Computed values

[DFT-r2SCAN] Cu4CdZnGe2S8 (P-42m): V/N = 19.2 A^3/atom
[DFT-r2SCAN] PaPt3 (P63/mmc), (0001) surface: electron work function = 4.42 eV
[DFT-r2SCAN] lithium metagermanate (Cmc21): calculated minimum direct band gap = 4.58 eV, calculated SOC-corrected band gap = 4.48 eV; vs lab value: optical gap = 6.0 eV
[DFT-r2SCAN] LiBiSi2O6 (C2/c), (11-1) surface: specific surface energy = 0.71 J/m^2
[DFT-PBEsol] Pb2GaSb (211) (I-42d): specific surface energy = 0.38 J/m^2
[DFT-r2SCAN] AuY5Te4 (P-1): shear modulus μ = 34 GPa, Young's modulus = 84 GPa
[r2SCAN+rVV10 with independent particles and G0W0's gap] chalcopyrite SnMgAs2, gap: G0W0, wavelength: 589, thickness: 500: spread in the absorption edge across light polarizations = 0.10 eV, α at λ = 589 nm = 5.36 per μm, theoretical maximum solar cell efficiency for a film 500 nm thick = 28.7 %, electronic contribution to the relative permittivity at the independent-particle level = 9.17
[DFT-r2SCAN] Hf4FeSn2 (I4/mcm): V/N = 22.0 A^3/atom
[DFT-r2SCAN] sodium indium tungstate (P2/c): r2SCAN high-frequency relative permittivity = 4.02
[DFT-r2SCAN] RhBi17Y6O36 (P1): mass density = 7.76 g/cm^3, signed distance to the hull of all other phases (positive above) = 108 meV per atom, atomization energy per atom = 4.68 eV atom⁻¹
[DFT-r2SCAN] GaPtTi (P63/mmc): ΔH_f = -0.89 eV atom⁻¹
[DFT-r2SCAN] Sr2Ir2Ge (C2/c): shear modulus μ = 37 GPa, Young's modulus = 97 GPa
[DFT-r2SCAN] Co4Fe3Ge (P4/nmm): average formation energy E_f for a vacancy set = 0.87 eV
[DFT-r2SCAN] O3-potassium chromite: largest local moment = 2.44 μ_B, μ_0M_s = 0.00 T, energy gain of the FM state over the most stable alternative spin configuration = -11 meV per magnetic atom
[r2SCAN+rVV10] SnCs2Te4 (101) (Pnma): specific surface energy = 0.24 J/m^2
[DFT-r2SCAN] PbRhSr (210) (Pnma): specific surface energy = 0.73 J/m^2
[r2SCAN+rVV10] In2BiSe (P4/mmm), (210) surface: electron work function = 4.34 eV
[DFT-HSE06] Ta12Ag3KO32 (P222): calculated E_g = 3.85 eV
[DFT-r2SCAN] Hf5ScN4 (C2/m), interstitial F (F_i): lattice volume expansion due to a single fluorine interstitial = 3.3 Å3, F-induced change in net cell magnetic moment (one atom added) = 0.00 μ_B
[DFT-r2SCAN] Ni3ZnN (Pm-3m), (211) surface, no spin: specific surface energy = 1.89 J/m^2
[DFT-r2SCAN] TlCu2Gd2 (P4/mbm): ΔH_f = -0.31 eV atom⁻¹
[DFT-r2SCAN] Fe9Nb2Er (02-21) (R-3m): specific surface energy = 2.33 J/m^2
[DFT-r2SCAN] Sn2Mg6La (C2/m): V/N = 24.6 A^3/atom
[DFT-r2SCAN] zinc selenide: r2SCAN high-frequency relative permittivity = 6.39; vs lab value: electronic permittivity = 5.75 (286 K)
[r2SCAN with the RPA's correction] CoScSi (P4/nmm): RPA-corrected mean E_vac for a set of vacancies = 2.40 eV
[DFT-r2SCAN] melilite-type V2ZnNa2O7: mass density = 3.14 g/cm^3, signed distance to the hull of all other phases (positive above) = 12 meV per atom, atomization energy per atom = 5.08 eV atom⁻¹
[DFT-HSE06] GeW2O8 (P2/c): V/N = 11.2 A^3/atom
[DFT-r2SCAN] YPdSb (P4/nmm): ΔH_f = -1.13 eV atom⁻¹
[DFT-HSE06] strontium arsenate (R-3m): calculated E_g = 6.15 eV
[DFT-r2SCAN] Ti8GaN4 (I4/m), interstitial C (C_i) (remark: with one N atom pushed out of its site, with the framework broken): E_b of one added C atom = 0.81 eV
[RPBE] Pd3Se2 (01-12) (R32): DFT-RPBE adsorption energy E_ads of H = 0.38 eV, E_ads of OH (RPBE) = 1.01 eV, RPBE adsorption energy of H relative to that of OH = -0.63 eV
[r2SCAN+rVV10] N2S3O (130) (Cc) (remark: perhaps lowered by a distortion): specific surface energy = 0.21 J/m^2